FeNi2 [I4/mmm] by PBEsol → formation energy per atom -0.04 eV per atom
MgCd4Se5 [I-4m2], -1% uniaxial strain along [110] by vdW-DF-cx → V/N 28.4 Å³ per atom
calcium bromide (CaBr2) [Pnnm], in the CaCl2 lattice by PBEsol → nearest-neighbor distance averaged over all atoms 2.760 Å, average distance from the Br site to its 3 nearest neighbors 2.768 Å
NaBaZrTaO6 [F-43m] by HSE06 → calculated bandgap energy 4.25 eV
ordered CdS0.2Se0.8 [I-4m2] by PET-OMAD-S (machine-learned potential) → minimum optical phonon frequency ω_min at the Γ point (imaginary modes negative) 33.47 cm^-1
BaPd2PAs [P4/mmm] by PBEsol → a-axis lattice constant 4.265 Å, c 11.43 Å, calculated density 7.285 g/cm^3, nearest-neighbor distance averaged over all atoms 2.658 Å, minimum distance from As to its nearest neighbors 2.531 Å, largest As–ligand distance in the first coordination shell 2.726 Å
magnetite (iron(II,III) oxide) by PBEsol → magnetic moment 0.57 Bohr magnetons per atom; vs experiment: saturation moment per atom 0.6 μB (0 K)
YZnGaO4 [R3m] by SevenNet-0 (machine-learned potential) → K0 148 GPa
Ti2CN [R-3m] by LAK (remark: doubtful: it includes the strain energy of another functional's geometry) → E − E(P-3m1 ordering) -24.08 meV atom⁻¹
cubic strontium titanate, +3% (001) biaxial strain, out-of-plane dimension fixed by r2SCAN → ΔE vs. the undeformed cell 27.28 meV atom⁻¹, half-trace of the in-plane stress tensor (compression negative) 11.63 GPa
ordered Ga0.5Al0.5N [Pmn21], ε_[100] = -2.4%, uniaxial by WC → directional harmonic mean hole mass ⟨1/mh*⟩⁻¹ 0.565 mₑ
SnCdSTe [R3m] by LDA (VWN) (remark: doubtful) → mean density of states in a window of roughly ±0.2 eV centred on EF 0.116 states/eV per atom
Pb5Ge11 [P3m1], in the Sn5Ge11 lattice by r2SCAN → mean density of states in a window of roughly ±0.4 eV centred on EF 0.159 states/eV per atom
MnBr2 [C2/m], at 3 GPa by rev-vdW-DF2 → V/N 23.7 Å³ per atom
anatase-type zirconia, -1% equibiaxial strain in (001) by r2SCAN → V/N 14.3 Å³ per atom; vs experiment: unstrained ZrO2 (P21/c): volume 11.70 Å³/atom (diffraction)
ordered PbGe0.5Sn0.5 [P3m1], at 1 GPa by r2SCAN → calculated bandgap energy 0.00 eV
orthorhombic MgSiN2 [Pna21] by mBJ → CBM effective mass 0.39 mₑ
Co3TlN [Pm-3m], magnetic ordering: ferromagnetic by vdW-DF → formation energy per atom 0.21 eV per atom
CuNiSn2 [P-3m1] by PBE → V/N 18.4 Å³ per atom
Mg2GaIn3O8 [R-3m] by MACE-MPA-0 (machine-learned potential) → minimum optical phonon frequency ω_min at the Γ point (imaginary modes negative) 78.12 cm^-1
Ca2ZnBi2 [Ibam] by PBE+D3 → mean density of states in a window of roughly ±0.2 eV centred on EF 0.112 states/eV per atom
Rb4PdPtC4 [C2/m] by PBEsol → minimum distance from Rb to its nearest neighbors 3.116 Å, largest Rb–ligand distance in the first coordination shell 3.859 Å
SrLaZnSbO6 [F-43m] by PBEsol → CBM effective mass 0.25 mₑ
ordered Ta0.5Nb0.5 [Cmmm], in the TaW lattice by PET-OMAD-S (machine-learned potential) → minimum optical phonon frequency ω_min at the Γ point (imaginary modes negative) 108.8 cm^-1
WMoSSe3 [P3m1] by rev-vdW-DF2 (remark: doubtful: it includes the strain energy of another functional's geometry) → formation energy per atom -0.69 eV per atom
RhCo [R-3m] by PBE → a-axis lattice constant 2.643 Å, c 12.71 Å, calculated density 10.48 g/cm^3, nearest-neighbor distance averaged over all atoms 2.611 Å, smallest separation between any rhodium atom and another atom 2.611 Å
AgNiAl3 [P3m1] by revPBE → V/N 16.2 Å³ per atom
wurtzite beryllium oxide [P63mc], ε_[0001] = +0.8%, uniaxial by r2SCAN → calculated direct gap Eg,dir 8.448 eV; vs experiment: unstrained BeO (P63mc): band gap 10.59 eV (ground-state structure, not zinc-blende)
IrCo3Si4 [R3], -3% equibiaxial strain in (0001) by PBE (remark: without LO-TO splitting) → highest-frequency Γ mode without LO–TO splitting 440 cm^-1
CuAu-ordered In0.5Ga0.5Sb by HSEsol → calculated bandgap energy 0.00 eV; vs experiment: In0.5Ga0.5Sb (alloy, F-43m): band gap 0.34 eV
ordered Ge0.25Si0.75O2 [P2/m] by PBE+D3(BJ) → calculated bandgap energy 3.92 eV
Mo6CoPt [Pm-3] by PBE → magnetic moment 0.23 Bohr magnetons per atom